Within PBEsol, tetragonal Ag1 Na2 O4 P1 [#121] is found to have a hole effective mass m$_{h}$* harmonically averaged over directions of 1.738 mₑ, a Voigt–Reuss–Hill shear modulus of 21.37 GPa, a Hill-averaged Young's modulus of 57.93 GPa, an elastic tensor component C$_{11}$ of 94.62 GPa and an elastic tensor component C$_{12}$ of 64.81 GPa.
Within PET-OMAD-S (machine-learned potential), tetragonal B2 N1 P1 [#115] is found to have an average volume per atom of 9 Å^3/atom.
monoclinic Nb1 Rh1 [#10] (at 3 GPa) was studied in PBEsol, where its average volume per atom equals 15 Å^3/atom. Experimentally, Nb1 Rh1 (P4/mmm) at ambient pressure has a volume of 15.38 Å³/atom (diffraction).
tetragonal ordered Hf$_{0.5}$Zr$_{0.5}$GeO$_{4}$ [#119] (+3% biaxial strain in the (100) plane, other dimensions held) was studied in PBEsol, where its lowest ω$_{opt}$(Γ) (< 0 if imaginary) equals 127.0 1/cm, its ⟨ε$_{∞}$⟩ equals 4.553 and its long-wavelength index of refraction (isotropic average) equals 2.134.
Within HSE06+D3(BJ), triclinic Bi3 Br4 S4 Sb1 [#1] (+2.4% biaxial strain in the (100) plane, other dimensions held) is found to have a theoretical direct band gap of 2.433 eV, an E$_{strained}$ − E$_{unstrained}$ of 6.653 meV/atom and an avg. in-plane stress (+ = tension) of 1.547 GPa.
BaPtF6 [R-3m] was studied in HSE06, where its theoretical direct band gap equals 4.821 eV.
ScAgGa [Imm2] was studied in PET-OMat-S (machine-learned potential), where its Voigt–Reuss–Hill shear modulus equals 42.88 GPa, its Hill-averaged Young's modulus equals 109.6 GPa, its polycrystalline Poisson's ratio ν (Hill average) equals 0.278, its speed of sound (longitudinal, polycrystalline) equals 4.628 km/s, its transverse elastic wave velocity in the polycrystal equals 2.566 km/s and its Debye temperature Θ$_{D}$ from the average sound velocity equals 319.4 K.
orthorhombic Cu$_{2}$GeS$_{3}$ (copper germanium sulfide) [#44] was studied in LDA (remark: doubtful: it includes the strain energy of another functional's geometry), where its E$_{f}$ equals -0.4 eV per atom. When Cu2GeS3 (Cc) is measured, the formation enthalpy is -213.7 kJ/mol (298 K, EMF).